First-principles data

At the HSE06 level, B2 N3 Sc1 (P6₃/m) (on the lattice of AlB2N3) shows an electron effective mass of 0.66 m₀. At the r2SCAN level, Ni1 Pd1 Pt5 Si2 (I4̄m2) (-0.5% biaxial strain in the (001) plane) shows an out-of-plane strain ε_⊥ for the (001) orientation of 0.701 %. At the r2SCAN level, Cd1 La2 Mn1 O6 (R3̄) shows an isotropic shear modulus μ (Hill approximation) of 42.16 GPa, an aggregate Young's modulus Y (VRH) of 115.7 GPa, a C11 of 244.2 GPa, a C12 of 126.5 GPa, a C13 of 96.86 GPa and a C33 of 235.1 GPa. At the PBEsol level, O8 Sn1 Sr4 W1 (P4/mmm) shows a DOS within ~0.4 eV of E_F of 0.199 states/eV per atom. At the HSE06 level, Cu2ZnSnSe4 (Pmn21) shows a calculated E_gap of 0.72 eV. Experiment gives Cu2ZnSnSe4 (I-4) a band gap of 1.0 eV. According to rVV10, Bi2SbGaS6 (R3m) has a formation enthalpy of -0.46 eV/atom. According to MACE-MPA-0 (machine-learned potential), Fe1 Ru1 Ta1 Tl1 (F4̄3m) has a formation enthalpy of 0.18 eV/atom. At the PBEsol level, Ca1 N1 Sb1 Sr2 (Imma) shows a crystal density of 4.556 g/cm^3, a mean NN distance of 2.702 Å, a unit-cell edge length a of 7.272 Å, a b-axis length of 9.680 Å, a unit cell dimension c of 7.272 Å and a ⟨d⟩ from the Sb site to its 11 NNs of 3.557 Å.